With r2SCAN+rVV10, we obtain for the sodium platinum germanide Na₂PtGe (P6₃/mmc) a magnetic moment of 0.0 μB/atom.

When RbBiS2 (R-3m) is measured, the band gap is 1.36 eV (300 K, thermal gap). With HSE06, we obtain for the rubidium bismuth sulfide RbBiS₂ (R3̄m) a theoretical band gap of 2.0 eV.

With r2SCAN+U, we obtain for Rb2MnCrF6 (P4/mmm) a formation enthalpy of -2.9 eV atom⁻¹.

When K4Mn3F12 (I41/amd) is measured, the volume is 14.97 Å³/atom (diffraction). Calculations on K4Mn3F12 (I4/mmm) with r2SCAN+U yield an atomic volume of 15 Å^3/atom.

With r²SCAN, we obtain for ThVO₄F (P2₁/c) a magnetic moment of 0.0 μB/atom.

Calculations on SnBrCl (Pnma) with HSEsol yield a theoretical smallest direct band-gap energy E_g,dir of 3.62 eV, a theoretical electronic band gap E_g with SOC included of 3.39 eV, a ρ of 4.75 g cm⁻³ and a formation energy with respect to competing phases of 11 meV atom⁻¹.

With G0W0@r2SCAN, we obtain for KNa₂LiBe₂F₈ (P3̄m1) a minimum over k of E_c(k) − E_v(k) in r2SCAN-based G0W0 of 12.67 eV and an energy of the minimum direct gap above E_g in r²SCAN-based G₀W₀ of 0.02 eV.

Calculations on the Ce-Pa-Sc compound Ce₃PaSc₂ (I4₁/amd) (non-spin-polarized) with r²SCAN yield a theoretical band gap of 0.0 eV.

Calculations on the lithium osmium oxide Li₃OsO₄ (I4/mmm) with r²SCAN yield a largest local moment of 1.11 μB and a volume magnetization μ_0M of 0.00 T.

In experiments on CsCN (Pm-3m), the formation enthalpy is -121 kJ/mol (298.15 K). With PBE, we obtain for cesium cyanide (R3m) a formation enthalpy of -0.2 eV atom⁻¹.

With r²SCAN, we obtain for LaCuSiH (P4/nmm) a ρ of 5.86 g cm⁻³, a formation energy with respect to competing phases of 17 meV atom⁻¹, an energy of cohesion of 4.35 eV atom⁻¹ and a total DOS at the Fermi energy of 0.36 per eV per atom.

Calculations on the potassium titanium arsenide KTiAs (P4/nmm) with r²SCAN yield a ρ of 2.73 g cm⁻³, a formation energy with respect to competing phases of 87 meV atom⁻¹, an energy of cohesion of 3.51 eV atom⁻¹ and a total DOS at the Fermi energy of 0.69 per eV per atom.

Calculations on potassium hexafluoroiodate (Pmn2₁) with HSE06 yield a theoretical smallest direct band-gap energy E_g,dir of 6.02 eV.

With r²SCAN, we obtain for OsI2F4 (C2/m) an atomic volume of 23 Å^3/atom.

With r²SCAN, we obtain for ReFeP (Pnma) a bulk modulus of 313 GPa.

Calculations on the lithium cobalt iron oxide Li₄CoFe₃O₈ (C2/m) with r2SCAN+U yield a formation enthalpy of -1.8 eV atom⁻¹.

Calculations on the iron nickel silicide FeNiSi (P6₃/mmc) (compare: mixture) with PBEsol yield a GGA-PBEsol bandgap E_g of 0.00 eV.

Calculations on RbK3Pt2Te4 (Cm) with r2SCAN+rVV10 yield a ρ of 5.50 g cm⁻³, a formation energy with respect to competing phases of 17 meV atom⁻¹ and an energy of cohesion of 3.50 eV atom⁻¹.

With r²SCAN, we obtain for Sr₂MnGe₂O₆N (P4̄2₁m) a formation enthalpy of -2.1 eV atom⁻¹.

With r2SCAN+rVV10, we obtain for Tl₂PbOF₂ (P4/nmm) a formation enthalpy of -1.7 eV atom⁻¹.

Calculations on the cesium vanadium oxide CsVO₂ (I4̄2d) with r2SCAN+U yield a largest local moment of 1.37 μB, a volume magnetization μ_0M of 0.00 T and an energy gain of the FM state over the most stable alternative spin configuration of -2 meV per magnetic atom.

Calculations on KLiBeF4 (P3) with r²SCAN yield a formation enthalpy of -3.3 eV atom⁻¹.

With r²SCAN, we obtain for the Fe-Ni-Sn compound Fe₆NiSn (R3̄m) a magnetic moment of 2.1 μB/atom.

Calculations on Co2MnFe2SnO8 (C2/m) with r2SCAN+U yield an atomic volume of 11 Å^3/atom.

Calculations on Mo2FeB2 (P4/mbm) with r²SCAN yield a formation enthalpy of -0.5 eV atom⁻¹.

With r²SCAN, we obtain for Al2ReO3(CN)3 (R3) a magnetic moment of 0.0 μB/atom.

Calculations on Zn₂NBr (Pna2₁) with r2SCAN+rVV10 yield a bulk modulus of 56 GPa.

Calculations on eta-Ta₂N₃ with PBE yield a magnetic moment of 0.0 μB/atom.

With r²SCAN, we obtain for the Ta-Nb-Os compound TaNbOs (Cmmm) a formation enthalpy of -0.4 eV atom⁻¹.

With r2SCANh, we obtain for the beryllium scandium aluminum sulfide BeScAlS₄ (P2₁/c) a formation enthalpy of -1.6 eV atom⁻¹.

With PBE, we obtain for AgBi₃Te₃S₂ (R3m) a formation enthalpy of -0.2 eV atom⁻¹.

Calculations on Co₂O(PO₄) (P4₁22) with a study of an altermagnet's splitting in HSE06 (with r2SCAN+U's k-mesh correction) (remark: from a coarse k-mesh) yield a mean altermagnetic spin-splitting energy calculated with the HSE06 hybrid functional of 0.090 eV.